First-principles data

- Zn6S5Se (space group P3m1), -3% biaxial strain in the (0001) plane, other dimensions held: SevenNet-l3i5 (machine-learned potential) strain energy Es 20.14 meV per atom, half-trace of the in-plane stress tensor (compression negative) -5.512 GPa
- SnGeSb₄Te₈ (space group P2/m), -0.75% uniaxial deformation along [100]: HSE06@PBE (remark: doubtful: the step to a band edge, which was taken from another method's bands, may not hold here) theoretical Eg^dir 0.429 eV
- ScGaN2 (space group P-4m2), +4.5% uniaxial strain along [100], other dimensions held: LDA conduction-band effective mass 0.31 m0
- NaInI₂O₆ (space group Pc), (001) plane strained biaxially by -1.5%: HSE06@PBE theoretical band gap 1.61 eV
- Au₂AgSn (space group P6̄m2), (0001) plane strained biaxially by +0.8%: r²SCAN cell parameter a 4.293 Å, unit-cell parameter c 5.500 Å, D_calc 11.74 g/cm3, average nearest-neighbor distance 2.775 Å, d_min(Sn–first shell) 2.843 Å, distance from tin to the furthest atom in its first coordination sphere 2.843 Å
- PdIrSi (space group Amm2): PBE density of states N(E) averaged over approximately EF ± 0.2 eV 0.440 states/eV per atom
- AlBAs₂ (space group Pmma): LDA (remark: doubtful) density of states N(E) averaged over approximately EF ± 0.2 eV 0.052 states/eV per atom
- anatase TiO2 (space group I41/amd), at 12 GPa: GFN1-xTB (tight binding) atomic volume 9.3 Å^3/atom [observed: TiO2 (I41/amd) at ambient pressure: volume = 11.36 Å³/atom (diffraction)]
- AlN (aluminum nitride) (space group F4̄3m), (111) plane strained biaxially by +1%: vdW-DF-C09 frequency of the lowest Γ-point optical mode (negative values denote imaginary frequencies) 633.4 cm^-1
- Zr₄CN₃ (space group Pm3̄m), (001) plane strained biaxially by -2.4%: PBE density of states N(E) averaged over approximately EF ± 0.2 eV 0.277 states/eV per atom
- TaReS₄ (space group P6̄m2): rev-vdW-DF2 D_calc 7.426 g/cm3, average nearest-neighbor distance 2.435 Å, cell parameter a 3.285 Å, unit-cell parameter c 11.85 Å, mean distance between the tantalum site and the 6 closest atoms 2.467 Å
- Pb₃Zn₃TeS₂Se₃ (space group P31m): LDA atomic volume 27.9 Å^3/atom
- Sn5C3Ge2 (space group P3m1): RPBE (remark: doubtful: it includes the strain energy of another functional's geometry) heat of formation 0.64 eV/atom
- Ga₂AsN (space group R3m): PBE D_calc 5.438 g/cm3, average nearest-neighbor distance 2.118 Å, cell parameter a 3.637 Å, unit-cell parameter c 18.26 Å, mean distance between the nitrogen site and the 4 closest atoms 2.117 Å
- ordered Hf₀.₂₅Zr₀.₇₅O₂ (space group P1), +1.5% uniaxial deformation along [001]: MACE-MPA-0+D3(BJ) (machine-learned potential) atomic volume 12.0 Å^3/atom
- Fe₂CoNi₅ (space group Pmmm), (100) plane strained biaxially by -1.6%: PBE net magnetic moment μ 1.28 Bohr magnetons per atom
- Mg₃Ag₄In (space group R3̄m): revTPSS density of states N(E) averaged over approximately EF ± 0.2 eV 0.252 states/eV per atom
- HfSnSe₂Te₂, 2D sheet, biaxial strain ε∥ = +1.2%: PBEsol E_vac − EF 5.67 eV
- rhombohedral perovskite mercury titanate (space group R3̄c), -2% uniaxial deformation along [11̄00]: PBEsol conduction-band effective mass 0.42 m0
- ordered CdSe₀.₂₅Te₀.₇₅ (space group R3m): PBEsol D_calc 5.770 g/cm3, average nearest-neighbor distance 2.746 Å, cell parameter a 4.529 Å, unit-cell parameter c 44.30 Å, shortest interatomic distance involving Cd 2.638 Å
- Co₂Ag (space group I4/mcm): PET-OMat-S (machine-learned potential) atomic volume 14.6 Å^3/atom
- AgCuNiBi (space group F4̄3m), at the lattice parameters of AgCuNiSn: LDA density of states N(E) averaged over approximately EF ± 0.2 eV 0.307 states/eV per atom, Fermi-surface average of vF 7.330 10⁵ m/s, largest single-site spin moment (m_max) 0.000 μB
- ordered Sn₀.₂Si₀.₈ (space group R3m), (0001) plane strained biaxially by +1.5%: PBE theoretical Eg^dir 0.163 eV
- SbO₂ (diantimony tetroxide) (space group Fm3̄m), at the lattice parameters of BiO₂: SCAN Fermi-level density of states 0.572 states/eV per atom, Fermi-surface average of vF 3.350 10⁵ m/s